DFT results

Q: What does vdW-DF3-opt1 give for β-InSe (space group P63/mmc)?
A: The calculated VBM–CBM gap is 0.41 eV.
As measured, it has a band gap of 1.34 eV (as the energy of the lowest free exciton, at 17 K, by optical absorption, on a single crystal).